Computed values

Calculations on ordered FeS0.5Se0.5 in C222 with DFT (PBEsol) yield a density of states N(E) averaged over approximately EF ± 0.4 eV of 1.252 states/eV per atom and a maximum local spin moment of 2.827 Bohr magnetons. Calculations on ordered InP0.5Sb0.5 in R3m (+1.2% uniaxial strain along [1-100]) with DFT (PBE) (remark: doubtful) yield a density of states N(E) averaged over approximately EF ± 0.2 eV of 0.059 states/eV per atom. Calculations on half-Heusler TiNiSn in F-43m (+1.5% biaxial strain in the (001) plane) with rev-vdW-DF2 yield a calculated Eg of 0.4 eV. Calculations on AuAlAsI in R3m with PBEsol+D3(BJ) yield an average volume per atom of 26 Å^3/atom. Calculations on SiGe2N4 in P2_1/m (+1.5% biaxial strain in the (001) plane, other dimensions held) with DFT (PBEsol) yield an elastic strain energy of 7.182 meV per atom and an avg. in-plane stress (+ = tension) of 6.962 GPa. Calculations on NaNbO3 in Amm2 with DFT (r2SCAN) yield a calculated Eg of 2.5 eV. In the lab, NaNbO3 (Pbcm) shows an optical gap of 3.5 eV (at an unstated temperature, by electron energy-loss spectroscopy, on a polycrystal). Calculations on Ti3TlC in Pm-3m with MS2 (remark: doubtful: it includes the strain energy of another functional's geometry) yield a ΔEf of -0.5 eV atom⁻¹. With PET-OMAD-S (machine-learned potential), we obtain for ordered Sc0.5Al0.5N in P-6m2 a frequency of the lowest Γ-point optical mode (negative values denote imaginary frequencies) of 87.43 cm-1. With DFT (PBE), we obtain for Pb2Ru2O5 in P4/mmm an average volume per atom of 14 Å^3/atom. With MACE-MPA-0 (machine-learned potential), we obtain for LuSi2NbO8 in I-4m2 (+2.4% biaxial strain in the (100) plane) an average volume per atom of 12 Å^3/atom. With DFT (PBE), we obtain for ordered Hf0.5Zr0.5Se2 in P2_1/m (-3% uniaxial strain along [100]) a harmonic mean of the directional hole effective masses of 0.291 m0, an elastic strain energy of 5.084 meV per atom and a uniaxial stress (tension positive) of -2.236 GPa. Calculations on 2H-WSe2 (+0.75% biaxial strain in the (0001) plane) with rev-vdW-DF2 yield a calculated smallest valence-to-conduction band gap at the same k-point of 1.426 eV. Experimentally, WSe2 (P63/mmc) has a smallest direct gap of 1.69 eV (as the energy of the A exciton, extrapolated to 0 K, by reflectance contrast spectroscopy, on a flake 20 nm thick).